DFT results

We ran r2SCAN+rVV10 on NaSi2N3 (Cmc21) and found that its atomic volume is 10.5 A^3/atom. Experiment gives it a volume of 10.59 Å³/atom (293 K, diffraction). We ran DFT-r2SCAN on a (1 1 0)-oriented surface of BCu2GaS4 (Pna21) and found that its surface formation energy is 0.35 J/m². We ran DFT-r2SCAN on Fe7O12Ta (C2/m) (remark: the magnetic order is undecided) and found that its magnetic moment per atom is 0.15 μB per atom. We ran Boltzmann equation in PET-MAD, on a structure that the potential relaxed and DFT didn't on CdAl2SnP4 (P-4) (temperature: 300) and found that its MLIP-BTE ⟨κ_lat⟩ at room temperature is 12.64 W m-1 K-1, its largest eigenvalue of the κ_l tensor at room temperature (MLIP + BTE) is 14.87 W m-1 K-1, its κ_L along the lowest-κ direction at room temperature (MLIP, BTE) is 8.18 W m-1 K-1, its lattice thermal conductivity anisotropy ratio κ_max/κ_min at room temperature (BTE, machine-learned potential) is 1.82, its direction-averaged LTC in the isotopically pure limit at room temperature (MLP-based phonon BTE) is 13.00 W m-1 K-1 and its average fractional linewidth Γ/ω at room temperature from the phonon BTE with an ML potential is 0.51 %.